First-principles data

Calculations on ordered ZnTe0.25Se0.75 (R3m) with DD-r2SCANH with spin-orbit coupling yield a calculated band gap of 1.56 eV.
Calculations on Mn2Si5Ti4 (Ibam) with r2SCAN meta-GGA yield a volume of 13.8 Å³ per atom.
Calculations on Ga2GeN4Zn (Pmn2_1) (temperature: 300, grain: 20) with DFT (PBEsol) yield a lattice thermal conductivity in its best direction at 300 K by the Boltzmann equation in PBEsol of 97.57 W/(m K), a mean lattice thermal conductivity with one isotope of each element at 300 K by the Boltzmann equation in PBEsol of 101.12 W/(m K), a share of the heat-carrying phonons' scattering that is by four-phonon collisions at 300 K by the Boltzmann equation in PBEsol of 3.9 %, a free path beyond which half of the heat is carried at 300 K by the Boltzmann equation in PBEsol of 584.4 nm, a lattice thermal conductivity along a at 300 K by the Boltzmann equation in PBEsol of 89.20 W/(m K) and a lattice thermal conductivity along b at 300 K by the Boltzmann equation in PBEsol of 91.04 W/(m K).
As measured, LaNbO4 (C2/c) has a density of 5.906 g/cm³ (monoclinic, powder, X-ray density, XRD unit cell). Calculations on fergusonite LaNbO4 (C2/c) with r2SCAN+rVV10 yield a density of 5.94 g/cm³, an energy above competing phases of -84 meV/atom and a cohesive energy of 7.20 eV/atom.
Calculations on NdO4Pd2 (I4_1/a) with r2SCAN meta-GGA yield a shear modulus of 52 GPa and a Young's modulus of 142 GPa.
With AMSET without the carriers' screening of phonons (r2SCAN's bands fitted to HSE06's, with spin-orbit coupling), we obtain for AgInTe3Zn (Cm) a mobility with 10¹⁹ electrons per cm³ at 600 K by AMSET of 223 cm²/(V s).
With r2SCAN meta-GGA, we obtain for o-Mo9Se11 a density of 6.45 g/cm³, an energy above competing phases of 60 meV/atom, a cohesive energy of 4.48 eV/atom and a states at Fermi level of 0.55 per eV per atom.
With DD-r2SCANH with spin-orbit coupling, we obtain for Ba2Lu2O5 (Ima2) a calculated band gap of 4.78 eV.
Calculations on Ba2Ge (Pnma) with r2SCAN meta-GGA yield a density of 4.92 g/cm³, an energy above competing phases of -66 meV/atom and a cohesive energy of 3.29 eV/atom.
Calculations on CuO4P (C2/c) with r2SCAN+U yield a share of the heat-carrying phonons' scattering that is by four-phonon collisions at 300 K by the Boltzmann equation in r2SCAN+U of 11.3 %.
Calculations on F6HgMg2 (P-31m) with r2SCAN meta-GGA yield a density of 5.28 g/cm³, an energy above competing phases of 35 meV/atom and a cohesive energy of 4.08 eV/atom.
With r2SCAN meta-GGA, we obtain for 2H delafossite CuO2Y a formation energy of -2.60 eV per atom.
With r2SCAN meta-GGA, we obtain for Cd3InRb2 (Pmma) a volume of 34.4 Å³ per atom.
With r2SCAN with the gap of HSE06, with independent particles, we obtain for RuSi2 (Cmce) a highest principal long-wave refractive index of 4.15 and an energy of the single oscillator that stands for its dispersion of 3.7 eV.
With r2SCAN meta-GGA, we obtain for Au4O4STe (P2_13) a calculated band gap of 0.76 eV.
Calculations on Ge7O16Ti (Immm) with HSE06 hybrid DFT yield a calculated band gap with spin-orbit coupling of 3.89 eV, a density of 5.97 g/cm³ and an energy above competing phases of 17 meV/atom.
With r2SCAN+DMFT at 600 K with a fixed double counting, we obtain for B20 MnSi (P2_13) (double counting: fixed, kelvin: 600) a magnetic ions' share of the states at the poorer edge of the gap by DMFT, taken as 0 if there is no gap or a wide band sets it of 0.00 %.
Calculations on Heusler Au2InZr with Meep, on r2SCAN yield a wire-grid extinction ratio at 365 nm of 27.9 dB and a wire-grid transmittance at 365 nm of 66 %.
With DD-RSH-CAM with spin-orbit coupling, we obtain for Ca2ZnO3 (Cmc21) a calculated excess of the least direct gap over the band gap by DD-RSH-CAM of 0.05 eV.
Calculations on Dy2Ir3Y2 (R-3m) with r2SCAN meta-GGA (remark: 4f moments left out) yield a magnetic moment of 0.00 μB per atom.
Calculations on BiCo2O6 (P-31m) (wavelength: 633, thickness: 10) with r2SCAN, for the best-conducting or the mean polarisation (remark: above a zero of ε1 at 1.70 eV that is too damped to count) yield an energy of the lowest plasmon for the best-conducting or the mean polarisation of 8.27 eV.
As measured, BaSn2 (P-3m1) has a volume of 34.65 Å³/atom (293 K, diffraction). Calculations on BaSn2 (P-3m1) with r2SCAN meta-GGA yield a volume of 36.2 Å³ per atom.
With r2SCAN+U, we obtain for O32V25 (P1) a calculated least direct gap of 0.25 eV.
With r2SCAN+rVV10, we obtain for La4Te3Tl (Pm-3m) a bulk modulus of 58 GPa.